- BiLaCa$_2$Te$_2$ (space group #164): rev-vdW-DF2 average volume per atom 33.5 Å³ per atom
- Ca$_2$InO$_4$H$_3$ (space group #156): r2SCAN average volume per atom 14.0 Å³ per atom
- Pb$_3$BaO (space group #129): r2SCAN average volume per atom 27.3 Å³ per atom
- GaCuGe$_2$P$_4$ (space group #25): r2SCAN+rVV10 average volume per atom 19.3 Å³ per atom
- Ga$_3$Cd$_{14}$Y$_2$ (space group #166): PBEsol average volume per atom 21.0 Å³ per atom
- VCu$_2$KO$_4$ (space group #31): HSE06 average volume per atom 18.4 Å³ per atom
- ErHg (space group Pm-3m): r2SCAN average volume per atom 24.4 Å³ per atom [measured: volume = 24.21 Å³/atom (diffraction)]
- CoMnLiSb (space group #216): r2SCAN average volume per atom 13.7 Å³ per atom
- In4AsP3 (space group I-42m): r2SCAN+rVV10 average volume per atom 26.1 Å³ per atom
- Sn$_3$AlSr$_2$ (space group #156): r2SCAN average volume per atom 31.6 Å³ per atom
- NH$_4$Ga$_4$F$_{12}$ (space group #217): r2SCAN average volume per atom 11.3 Å³ per atom
- BaB$_3$N$_3$F$_2$ (space group #147): r2SCAN average volume per atom 13.2 Å³ per atom
- SnSbTe$_3$ (space group #148): HSE06 average volume per atom 36.5 Å³ per atom
- Ga$_3$ZnKP$_4$ (space group #160): r2SCAN average volume per atom 21.4 Å³ per atom
- tin niobate (space group #25): r2SCAN average volume per atom 14.2 Å³ per atom [measured: SnNb2O6 (C2/c): volume = 12.87 Å³/atom (diffraction)]
- Ti$_2$K$_2$Cs$_4$O$_7$ (space group #14): r2SCAN average volume per atom 22.4 Å³ per atom
- V$_2$MgS$_4$ (space group #58): r2SCAN+rVV10 average volume per atom 16.8 Å³ per atom
- NbP$_4$O$_{12}$ (space group #60): r2SCAN average volume per atom 13.9 Å³ per atom
- NiWN2 (space group P63/mmc): r2SCAN average volume per atom 9.5 Å³ per atom
- Ag$_4$Pd$_5$Sm (space group #115): r2SCAN average volume per atom 16.9 Å³ per atom
- nacaphite (Na$_2$CaPO$_4$F): r2SCAN average volume per atom 12.7 Å³ per atom
- LaP$_3$N$_6$ (space group #205): r2SCAN average volume per atom 12.8 Å³ per atom
- AlCo$_8$Fe$_3$Mn$_4$ (space group #221): r2SCAN average volume per atom 11.5 Å³ per atom
- GaRbTe$_2$ (space group #15): r2SCAN+rVV10 average volume per atom 37.4 Å³ per atom
- V$_5$MnO$_{12}$ (space group #13): r2SCAN+U average volume per atom 10.0 Å³ per atom
- L12 lanthanum tristannide (space group #221): r2SCAN average volume per atom 27.7 Å³ per atom [measured: volume = 27.17 Å³/atom (diffraction)]
- MnFeAl4N6 (space group R3m): PBEsol average volume per atom 10.1 Å³ per atom
- YSiH (space group Cmcm): vdW-DF-cx average volume per atom 14.6 Å³ per atom
- InAlS2 (space group I4/mcm): r2SCAN+rVV10 average volume per atom 22.3 Å³ per atom
- CuCaGe$_3$ (space group #10): r2SCAN average volume per atom 19.2 Å³ per atom
- Pd$_4$BaSb$_4$ (space group #36), no spin: r2SCAN average volume per atom 23.9 Å³ per atom
- WRhLaO$_6$ (space group #12): r2SCAN+U average volume per atom 13.1 Å³ per atom